Q: What does r2SCAN give for Al₂MgCGe (P3m1) (-1.2% axial strain in the [0001] direction)?
A: The volume is 15.2 Å³/atom.

Task: estimate the PBE result for CoMnPI (P3m1).
Answer: density 5.841 g/cm³, mean distance to the nearest neighbour 2.396 Å, lattice constant a 3.616 Å, lattice constant c 6.821 Å and mean distance from the Co site to its 4 nearest neighbours 2.247 Å

Q: What does PBEsol+U give for WTiO₅ (Amm2)?
A: The density of states within about 0.2 eV of the Fermi level is 0.085 states/eV per atom.

Q: What does LDA+SOC give for a sheet of HfTiSe4 (+2.25% biaxial strain in its plane)?
A: The density of states within about 0.2 eV of the Fermi level is 0.113 states/eV per atom.

Q: What does PET-OMAD-S (machine-learned potential) give for Mg₃Pt₂ (P6₃/mmc)?
A: The volume is 19.6 Å³/atom.

Task: estimate the r²SCAN+rVV10 result for GeS₂ (Ibam).
Answer: volume 25.5 Å³/atom
In the lab, GeS2 (I-42d) shows a volume of 22.88 Å³/atom (diffraction).

Q: What does PET-OMat-S (machine-learned potential) give for Pd₉PtFeMn (P3m1)?
A: The shear modulus (Hill average) is 55.05 GPa, the Young's modulus (Hill average) is 147.1 GPa, the elastic constant C11 is 245.4 GPa, the elastic constant C12 is 111.9 GPa, the elastic constant C13 is 94.45 GPa and the elastic constant C33 is 253.8 GPa.

Task: estimate the PET-OMat-S (machine-learned potential) result for TiMoCo4 (Pmma).
Answer: shear modulus (Hill average) 108.9 GPa, Young's modulus (Hill average) 274.0 GPa, Poisson's ratio (Hill average) 0.259, longitudinal speed of sound in a polycrystal 6.206 km/s, transverse speed of sound in a polycrystal 3.541 km/s and elastic Debye temperature 510.4 K

Task: estimate the SevenNet-l3i5 (machine-learned potential) result for β-ErH2 (Fm-3m).
Answer: lowest optical phonon at the zone centre (negative if imaginary) 813.8 cm⁻¹

Task: estimate the rigid-ion Morse (force field) result for SnGeSi2O8 (P1) (-2.4% biaxial strain in the (001) plane).
Answer: volume 15.6 Å³/atom

Task: estimate the PBE+U result for Mn₃ZrSr₄O₁₂ (Cmmm).
Answer: largest spin moment on one atom 3.400 μB

Q: What does PBE give for α-MnSO₄ (under biaxial strain of +0.75% in the (100) plane)?
A: The net magnetic moment is 0.83 μB/atom.

Q: What does LDA give for Mg2TiSiO6 (R3) (+2% uniaxial strain along [0001])?
A: The energy relative to the unstrained cell is 3.281 meV/atom and the uniaxial stress, positive in tension is 5.531 GPa.

Q: What does LDA give for Al₂YLaO₆ (P4/mmm) (remark: doubtful)?
A: The hole mass (harmonic mean over directions) is 0.841 m_e.

Q: What does PBEsol give for BaMnSb2 (I4/mmm) (+2% biaxial strain in the (001) plane)?
A: The largest spin moment on one atom is 3.662 μB, the energy relative to the unstrained cell is 5.602 meV/atom and the mean in-plane stress, positive in tension is 1.538 GPa.
Measurements on BaMnSb2 (I4/mmm) find an ordered moment of 3.95 μB (for Mn, at 4 K, by neutron diffraction, on a single crystal).

Task: estimate the PBE result for Tl₁₂NFBr₈ (P4/m) (+3% shear, axes [001] and [100]).
Answer: mean electron effective mass 0.37 m_e